Calculated properties

Task: estimate the r2SCAN result for MgGeAsP (I2₁2₁2₁, #24).
Answer: density 3.613 g/cm³, mean distance to the nearest neighbour 2.418 Å, lattice constant a 5.819 Å, lattice constant b 5.899 Å, lattice constant c 10.86 Å and mean distance from P to its 4 nearest neighbours 2.450 Å

Q: What does HSEsol give for Co₂LaGe₂ (I4/mmm, #139)?
A: The volume is 16.3 Å³/atom.

Task: estimate the PBEsol result for AgPdSr₂ (P4/mmm, #123).
Answer: density of states within about 0.2 eV of the Fermi level 0.494 states/eV per atom, mean Fermi velocity 5.732 10⁵ m/s, shear modulus (Hill average) 18.67 GPa, Young's modulus (Hill average) 48.36 GPa, elastic constant C11 66.05 GPa and elastic constant C12 26.77 GPa

Task: estimate the r2SCAN result for NbNi (P4/mmm).
Answer: formation energy -0.13 eV/atom
Experimentally, NbNi (phase not stated) has a formation enthalpy of -0.234 eV/atom.

Q: What does r2SCAN+D3(BJ) give for As₄S₅ (P2₁/m, #11) (under 4 GPa pressure)?
A: The lattice constant a is 6.798 Å, the lattice constant b is 7.599 Å, the lattice constant c is 7.662 Å, the density is 3.934 g/cm³, the mean distance to the nearest neighbour is 2.244 Å and the shortest distance from As to its first shell of neighbours is 2.235 Å.
Measurements on As4S5 (P21/m) find a = 7.98, b = 8.1, c = 7.14 Å (X-ray diffraction, on the paper's own axes). Measurements on As4S5 (uzonite, P21/m) at ambient pressure find a density of 3.385 g/cm³.

Task: estimate the SevenNet-0 (machine-learned potential) result for TaSiC₂ (R3m, #160).
Answer: elastic constant C44 58.08 GPa, Poisson's ratio (Hill average) 0.341, longitudinal speed of sound in a polycrystal 6.042 km/s, transverse speed of sound in a polycrystal 2.971 km/s and elastic Debye temperature 431.4 K

Task: estimate the SevenNet-0 (machine-learned potential) result for InPt₂Mg (Fm-3m, #225).
Answer: formation energy -0.65 eV/atom

Task: estimate the evGW0@r2SCAN result for Al₅GaSbAs₅ (P3m1, #156).
Answer: calculated band gap 1.41 eV

Task: estimate the PET-OMat-S (machine-learned potential) result for B₇NSb₆ (I-4m2, #119).
Answer: lowest optical phonon at the zone centre (negative if imaginary) -566.8 cm⁻¹

Task: estimate the PBEsol result for NiFe₃Mn₄ (P4/mmm, #123).
Answer: formation energy 0.10 eV/atom

Q: What does PBEsol give for LaRa₂SbO₆ (R-3, #148) (-1.5% [11-20] uniaxial strain)?
A: The calculated band gap is 3.89 eV.

Q: What does LDA give for InSn₃O (Pm-3m, #221) ((001) in-plane biaxial strain of +2%) (remark: without LO-TO splitting)?
A: The highest zone-center phonon frequency is 91 cm-1.

Q: What does r2SCAN give for Ga2AlB2N5 (R3m) (remark: without LO-TO splitting)?
A: The highest zone-center phonon frequency is 1189 cm-1.

Q: What does CHGNet 0.3.0 (machine-learned potential) give for TaSi (Cmcm)?
A: The volume is 15.3 Å³/atom.

Task: estimate the r2SCAN result for InCsS₂ (R-3m, #166).
Answer: mean electron effective mass 0.24 m_e

Q: What does r2SCAN give for GaSb?
A: The volume is 28.8 Å³/atom.

Q: What does PBEsol give for Au₄Pt (I4/m, #87) ((100) in-plane biaxial strain of +0.75%)?
A: The volume is 16.6 Å³/atom.

Task: estimate the r2SCAN result for Ti (Pm-3n, #223).
Answer: density 4.478 g/cm³, mean distance to the nearest neighbour 2.686 Å, lattice constant a 5.217 Å and mean distance from the Ti site to its first shell of neighbours 3.006 Å
In the lab, Ti (hcp, P63/mmc) shows a density of 4.506 g/cm³ (298 K).

Task: estimate the HSE06 result for Al₂InAs₃ (I-4m2, #119).
Answer: calculated smallest direct gap 1.879 eV

Task: estimate the HSE06 result for ZnO ((10-10) in-plane biaxial strain of +1.2%).
Answer: calculated smallest direct gap 2.436 eV, energy relative to the unstrained cell 2.191 meV/atom and mean in-plane stress, positive in tension 2.440 GPa
As measured, unstrained ZnO (adamantine, P63mc) has a band gap of 3.3 eV (300 K).

Task: estimate the HSE06 result for Hg₂Zn₃CdS₅Se (Cm, #8) ((001) biaxial strain, ε∥ = +3.6%, ε⊥ = 0).
Answer: lowest optical phonon at the zone centre (negative if imaginary) 24.06 cm⁻¹

Task: estimate the r2SCAN result for Cs2SrPb2Se4 (C2/m).
Answer: lowest optical phonon at the zone centre (negative if imaginary) 26.71 cm⁻¹, mean electronic relative permittivity 5.369 and long-wavelength refractive index (mean over directions) 2.317

Task: estimate the PBEsol result for BaS (P6₃/mmc, #194).
Answer: elastic constant C33 102.4 GPa, elastic constant C44 26.77 GPa, Poisson's ratio (Hill average) 0.280, longitudinal speed of sound in a polycrystal 4.097 km/s, transverse speed of sound in a polycrystal 2.265 km/s and elastic Debye temperature 238.9 K

Task: estimate the PBEsol result for BiY₂O₂ (I4/mmm, #139) (+3% [100] uniaxial strain).
Answer: density of states within about 0.2 eV of the Fermi level 0.125 states/eV per atom and uniaxial stress, positive in tension 2.571 GPa

Task: estimate the MACE-MPA-0 (machine-learned potential) result for CdNi₂Ba (R-3m, #166) (remark: without LO-TO splitting).
Answer: highest zone-center phonon frequency 193 cm-1

Q: What does PET-MAD-S 1.6+D3(BJ) (machine-learned potential) give for Zn₄CdSe₂Te₃ (R3m, #160)?
A: The lowest optical phonon at the zone centre (negative if imaginary) is 28.84 cm⁻¹.

Task: estimate the r2SCAN result for SnMgPb₂Te₄ (P2/m, #10).
Answer: formation energy -0.55 eV/atom

Task: estimate the PBEsol result for CuAu4Sn (C2/m).
Answer: density of states within about 0.4 eV of the Fermi level 0.310 states/eV per atom, shear modulus (Hill average) 20.68 GPa, Young's modulus (Hill average) 58.96 GPa, Poisson's ratio (Hill average) 0.426, longitudinal speed of sound in a polycrystal 3.197 km/s and transverse speed of sound in a polycrystal 1.150 km/s

Q: What does r2SCAN give for MgZnS2 (I-42d) (+2% uniaxial strain along [110])?
A: The lowest optical phonon at the zone centre (negative if imaginary) is 104.3 cm⁻¹.

Task: estimate the rev-vdW-DF2 result for Li₂ScSb (P4/mmm, #123) (lattice parameters set to ScAg₂Sb values).
Answer: density of states within about 0.2 eV of the Fermi level 0.331 states/eV per atom and mean Fermi velocity 3.914 10⁵ m/s

Task: estimate the PBEsol result for ScNa₂CsP₂O₈ (P-3m1, #164).
Answer: formation energy -2.57 eV/atom

Q: What does G0W0+BSE give for BiZnCsF₆ (P312, #149) ((10-10) biaxial strain, ε∥ = -1.5%, ε⊥ = 0)?
A: The binding energy of the lowest direct exciton is 1.754 eV, the energy of the lowest bright exciton is 6.348 eV and the refractive index at 589 nm with excitons is 1.540.